DFT results

Calculations on tetragonal SrLaGaO4 (I4mm, tetragonal) with DFT-r2SCAN yield a mean atomic volume of 13.4 Å³/atom.

Calculations on tetragonal ordered In0.4Ga0.6As (I-4m2, tetragonal) (uniaxial strain ε = +0.75% along [110]) with MACE-MPA-0 (machine-learned potential) yield a mean atomic volume of 26.2 Å³/atom.

Calculations on tetragonal ordered K0.5Na0.5MgAs (P4mm, tetragonal) with DFT-PBEsol yield a mean atomic volume of 24.7 Å³/atom.

With PET-OMat-S (machine-learned potential), we obtain for orthorhombic ordered WTiSi1.5Ge0.5 (Pmm2, orthorhombic) (under biaxial strain of -2% in the (010) plane) a mean atomic volume of 14.6 Å³/atom.

Calculations on triclinic TiGeSi2N4O2 (P1, triclinic) (uniaxial strain ε = +2% along [010]) with DFT-PBE yield a mean atomic volume of 13.9 Å³/atom.

Calculations on hexagonal KCo2In9 (P6/mmm, hexagonal) (pressurized to 0.5 GPa) with vdW-DF yield a mean atomic volume of 25.8 Å³/atom. In experiments on KCo2In9 (P6/mmm) at ambient pressure, the volume is 23.63 Å³/atom (293 K, diffraction).

With PET-MAD-S 1.6 (machine-learned potential), we obtain for lambda-Ta2O5 (Pbam, orthorhombic) (pressurized to 10 GPa) a mean atomic volume of 11.7 Å³/atom. Experiment gives Ta2O5 (Pmmm) at ambient pressure a volume of 12.73 Å³/atom (diffraction).

With SevenNet-l3i5 (machine-learned potential), we obtain for Ca2BiTaO6 (P21/c) (at 4 GPa) a mean atomic volume of 13.7 Å³/atom.

With DFT (LDA), we obtain for NaCl-type ScS a mean atomic volume of 16.6 Å³/atom. When it is measured, the volume is 17.23 Å³/atom (diffraction).

Calculations on Na2SO4-V (under biaxial strain of +3% in the (001) plane) with PET-OMAD-S (machine-learned potential) yield a mean atomic volume of 13.4 Å³/atom. As measured, unstrained Na2SO4 (Fddd) has a volume of 12.67 Å³/atom (diffraction).

Calculations on orthorhombic ordered W0.5Mo0.5O3 (Amm2, orthorhombic) with DFT-PBE yield a mean atomic volume of 14.5 Å³/atom.

Calculations on rhombohedral Mn2CoPdSb2 (R3m, rhombohedral) with DFT-PBE yield a mean atomic volume of 18.1 Å³/atom.

Calculations on orthorhombic ordered Sr0.5Ca1.5ZnAs2 (Amm2, orthorhombic) with PET-MAD-S 1.6 (machine-learned potential) yield a mean atomic volume of 28.9 Å³/atom.

Calculations on tetragonal Co3Ni3Cd2C2 (P4mm, tetragonal) (under biaxial strain of +1.5% in the (110) plane) with PET-OMat-S (machine-learned potential) yield a mean atomic volume of 11.5 Å³/atom.

Calculations on Nb3Si (Pm-3m) with vdW-DF-C09 yield a mean atomic volume of 16.5 Å³/atom. Measurements on it find a volume of 18.79 Å³/atom (diffraction).

With SevenNet-l3i5+D3(BJ) (machine-learned potential), we obtain for orthorhombic GeTiO4 (Cmmm, orthorhombic) a mean atomic volume of 10.0 Å³/atom.

With r2SCAN+rVV10, we obtain for rhombohedral SnHfO3 (R-3, rhombohedral) (under biaxial strain of +3% in the (0001) plane) a mean atomic volume of 17.3 Å³/atom.

With PET-OMat-S+D3(BJ) (machine-learned potential), we obtain for monoclinic ordered Ge1.5Si1.5N4 (C2, monoclinic) (uniaxial strain ε = +2.4% along [001]) a mean atomic volume of 10.6 Å³/atom.

With DFT-PBEsol, we obtain for fluorite-type CoSi2 (Fm-3m) (at 3 GPa) a mean atomic volume of 12.3 Å³/atom. In experiments on CoSi2 (Fm-3m) at ambient pressure, the volume is 12.87 Å³/atom (diffraction).

With DFT-PBE, we obtain for rhombohedral GaVC2 (R3m, rhombohedral) a mean atomic volume of 12.2 Å³/atom.

Calculations on rhombohedral ordered GaP0.5As0.25Sb0.25 (R3m, rhombohedral) with GFN1-xTB (tight binding) yield a mean atomic volume of 24.4 Å³/atom.

Calculations on rhombohedral CdSn3S2Se2 (R-3m, rhombohedral) (under biaxial strain of +0.5% in the (0001) plane) with DFT (LDA) yield a mean atomic volume of 23.3 Å³/atom.

With GFN1-xTB (tight binding), we obtain for h-BN (P63/mmc) (at 0.5 GPa) a mean atomic volume of 8.9 Å³/atom. In experiments on BN (P63/mmc) at ambient pressure, the volume is 9.04 Å³/atom (diffraction).

Calculations on PtNi3Ge2Si2 (Pm) (+1% biaxial strain in the (100) plane) with DFT-PBE yield a mean atomic volume of 13.9 Å³/atom.

Calculations on rhombohedral ordered In0.6Ga0.4P (R3m, rhombohedral) (under biaxial strain of -1.5% in the (0001) plane) with GFN1-xTB (tight binding) yield a mean atomic volume of 24.1 Å³/atom.

Calculations on rhombohedral BaSc2SnO6 (R32, rhombohedral) (pressurized to 4 GPa) with DFT-PBEsol yield a mean atomic volume of 12.9 Å³/atom.

With DFT-PBE, we obtain for orthorhombic BaRbFe4As4 (Cmmm, orthorhombic) a mean atomic volume of 20.1 Å³/atom.

With DFT-PBE, we obtain for tetragonal ordered Mn3Sn0.5Ge0.5C (P4/mmm, tetragonal) (uniaxial strain ε = +3% along [001]) a mean atomic volume of 11.6 Å³/atom.

With PBE+D3, we obtain for h-GaTe a mean atomic volume of 31.1 Å³/atom. Experiment gives GaTe (C2/m) a volume of 29.94 Å³/atom (diffraction).

With DFT-r2SCAN, we obtain for LaRhGe3 (I4mm) (-1% biaxial strain in the (001) plane) a mean atomic volume of 19.6 Å³/atom.

With AM05, we obtain for rhombohedral TiWC2 (R-3m, rhombohedral) a mean atomic volume of 10.0 Å³/atom.

Calculations on monoclinic ordered Si0.25Ge0.75S2 (C2, monoclinic) with SevenNet-l3i5 (machine-learned potential) yield a mean atomic volume of 24.4 Å³/atom.